Compound & Space group & Case & Theory & Mean atomic volume [Å3/atom] & experiment \\
\hline
Zr5Os & C2/m, no. 12 & - & r2SCAN & 21.2 & - \\
Sc3FeAl3Ge2 & P-62m & - & r2SCAN & 17.0 & - \\
La3V2N6 & I4/mmm, no. 139 & - & r2SCAN & 13.8 & volume = 14.01 Å³/atom (diffraction) \\
Ca2Cu3Si5 & P-4m2, no. 115 & - & r2SCAN & 16.4 & - \\
Cu2AlBSe4 & I-4 & - & r2SCAN & 19.2 & - \\
YTaB4 & Pbam, no. 55 & spin polarisation off & r2SCAN & 10.9 & - \\
SrZn2O3 & Immm & - & r²SCAN0 & 12.1 & - \\
Cu2ZnSiTeS3 & Cm & - & r2SCAN & 19.8 & - \\
Mo2O3 & R-3c, no. 167 & - & r²SCAN+rVV10 & 10.4 & - \\
CaHg3 & P63/mmc & - & r²SCAN+rVV10 & 23.8 & - \\
Co24Pt5 & I-43m & - & r2SCAN & 11.6 & - \\
ordered GaAs0.75P0.25 & P-43m, no. 215 & - & r2SCAN & 22.1 & - \\
HfMoSb4 & Cm, no. 8 & - & HSE06 & 22.7 & - \\
ordered Mg0.75Zn0.25S & P-43m, no. 215 & - & HSEsol & 21.5 & - \\
9R Li & - & - & optB86b-vdW & 20.4 & volume = 21.06 Å³/atom (20 K, diffraction) \\
Li2YTa2O7 & I4/mmm, no. 139 & - & r2SCAN & 11.8 & - \\
Sb3TeSe2 & P-3m1, no. 164 & - & r²SCAN+rVV10 & 29.5 & - \\
Mg2GaPN4 & Pmn2_1, no. 31 & - & r2SCAN & 11.0 & - \\
cubic CaAuBi & - & - & PBEsol & 26.7 & volume = 26.80 Å³/atom (diffraction) \\
W2N & P6_3/mmc, no. 194 & - & r2SCAN & 12.1 & - \\
TiSn2O6 & P42/mnm & - & r²SCAN+U+rVV10 & 11.5 & - \\
B2 MnNi & Pm-3m, no. 221 & - & r2SCAN & 12.5 & volume = 13.23 Å³/atom (diffraction) \\
Sb3Te2 & R-3m, no. 166 & - & r²SCAN+rVV10 & 31.2 & - \\
La4Cu3Bi8 & P-42m, no. 111 & - & r2SCAN & 28.4 & - \\